HSE06@PBE gives monoclinic Ge2SiN4 in Cc (applied [010]–[001] shear of +2.25%) a calculated smallest direct gap of 4.260 eV.

PBE+D3 gives rhombohedral Ga4Al3P7 in R3m (+2% isotropic strain within the (0001) plane) a calculated smallest direct gap of 1.330 eV.

HSE06@PBE gives hexagonal WMo3O8 in P-6m2 a calculated smallest direct gap of 2.075 eV.

HSE06@PBE predicts that orthorhombic MgZnO2 in Pmn21 (+2% [010] uniaxial strain) has a calculated smallest direct gap of 3.415 eV. Experiment gives MgZnO2 (alloy, P63mc) a band gap of 4.5 eV (film).

DFT (r2SCAN) predicts that tetragonal copper zinc tin sulfide in I-42m (+1.6% [001] uniaxial strain) has a calculated smallest direct gap of 0.357 eV.

GW (G0W0 from PBEsol) gives FePI in Pmn21 a calculated smallest direct gap of 0.438 eV.

PBE+D4 gives tetragonal Ga2PSb in P-4m2 (+1.5% isotropic strain within the (001) plane) (remark: doubtful: the gap is so narrow that the bands may be crossed or inverted) a calculated smallest direct gap of 0.124 eV.

GW (G0W0 from PBE) gives tetragonal In2PAs in P-4m2 (-0.8% isotropic strain within the (110) plane) a calculated smallest direct gap of 0.645 eV.